Compound; Space group; Case; Method; Remark; Result; expt.
YSc4N5; R-3m; neutral Sc vacancy (site 2 of 2), 30-atom cell, from the pure elements; vdW-DF2; doubtful: it includes the strain energy of another functional's geometry; E_f 8.75 eV; -
RbAgHfTe3; P21/m; (001) surface, 10.0 Å film; LAK; doubtful: it includes the strain energy of another functional's geometry; E_surf 0.18 J/m²; -
CrO3; Ama2; -; r²SCAN+rVV10; -; "a 5.684 Å; b-axis length 8.255 Å; c-axis length 4.682 Å"; a = 5.743, b = 8.557, c = 4.789 Å (diffraction, on the paper's own axes)
yttrium orthoaluminate (YAlO3); R3; O-site P (next to 2 Al), 16.7% P-doped; HSE06@PBE; -; "calculated largest gap near E_F 2.477 eV; calculated E_LUMO − E_HOMO 0.810 eV; cell spin magnetic moment 1 μ_B; maximum spin magnetic moment on a single atom 0.266 μ_B"; -
eta-Hf3N2; R-3m; (11-20) surface, 8.0 Å film; rev-vdW-DF2; -; WF 3.42 eV; -
CrZrO3; Pnma; N substituting for O (2-fold site), 8.33% N; PBE+U; not the ground state; "calculated largest gap near E_F 0.712 eV; calculated E_LUMO − E_HOMO 0.000 eV"; -
potassium chloride (KCl); -; K-site Rb, 1-in-16 replacement; PW91; doubtful: it includes the strain energy of another functional's geometry; substitutional energy 0.06 eV; -
Bi2InSbS2Te4; Pm; two-dimensional structure, 2-layer-thick film; PBE+D3(BJ); doubtful; reciprocal of the direction-averaged inverse hole effective mass 0.424 m_e; -
GaAlP2; Pmc21; (010) surface, 13.4 Å film; PBE+D3; -; electron affinity (EA) 3.96 eV; -
Ca-Mn-Bi compound CaMnBi2; P4/nmm; -; DFT-r2SCAN; not the ground state; "density of states N(E) averaged over approximately E_F ± 0.2 eV 0.524 states/eV per atom; spin polarization around the Fermi energy -23.46 %; maximum spin magnetic moment on a single atom 4.147 μ_B"; ordered moment 3.68 μB (single crystal, for Mn, 50 K, single-crystal neutron diffraction)
HfZrSi2O8; Pm; -; DFT-PBEsol; -; m_e* 1.87 m_e; -
zinc (Zn); -; thin (0001)-oriented layer, thickness ≈ 7 Å; RPBE; -; WF 4.03 eV; -
scandium vanadium silicide ScVSi4; F222; (110) slab, film thickness 6.3 Å; DFT-PBE; -; WF 4.12 eV; -
willemite-II silicon nitride; -; N-site O, 1-in-16 replacement; DFT-r2SCAN; doubtful; "cell spin magnetic moment 0.343 μ_B; maximum spin magnetic moment on a single atom 0.020 μ_B"; -
SnGeSe4; -; neutral vacant Sn site in a sheet, 36-atom simulation cell, with respect to the elemental phases; PET-MAD-S 1.6 (machine-learned potential); -; E_f 4.27 eV; -
ScInN2; R3m; -; DFT-r2SCAN; -; reciprocal of the direction-averaged inverse hole effective mass 0.925 m_e; -
magnesium zinc selenide Mg3ZnSe4; R-3m; neutral Mg on the Zn site, cell size N_atoms = 32; DFT-PBEsol; -; "calculated largest gap near E_F 0.858 eV; calculated E_LUMO − E_HOMO 0.858 eV"; -
HfZrO4; P21/c; (010) surface, 9.8 Å film; PBE0@PBE; -; calculated energy gap 6.73 eV; -
Ni-Sn compound Ni3Sn; P63/mmc; (0001) slab, film thickness 8.4 Å; DFT-PBEsol; -; E_surf 1.67 J/m²; -
magnesium zinc oxide MgZnO2; Cm; (010) slab, film thickness 8.2 Å; DFT-PBEsol; -; "nearest-neighbor distance averaged over all atoms 1.922 Å; slab thickness between the outermost nuclei 6.558 Å; minimum nearest-neighbour distance 1.854 Å"; -
indium gallium aluminum selenide InGaAl2Se6; R3; neutral H at an interstitial site, cell size N_atoms = 30; DFT (LDA); -; "calculated largest gap near E_F 0.256 eV; calculated E_LUMO − E_HOMO 0.000 eV"; -
A15 Nb3Si; Pm-3n; neutral vacant Nb site, in the niobium-rich limit, using a cell of 32 atoms; PET-MAD-S 1.6 (machine-learned potential); -; E_f 1.84 eV; -
MgTiCu2; P4/mmm; (110) surface, 8.8 Å film; DFT-PBE; -; "nearest-neighbor distance averaged over all atoms 2.571 Å; slab thickness between the outermost nuclei 6.952 Å; minimum nearest-neighbour distance 2.510 Å"; -
germanium(IV) nitride (Ge3N4); I-43d; neutral N self-interstitial, in the germanium-rich limit, using a cell of 28 atoms; DFT-PBEsol; doubtful: it includes the strain energy of another functional's geometry; E_f 3.71 eV; -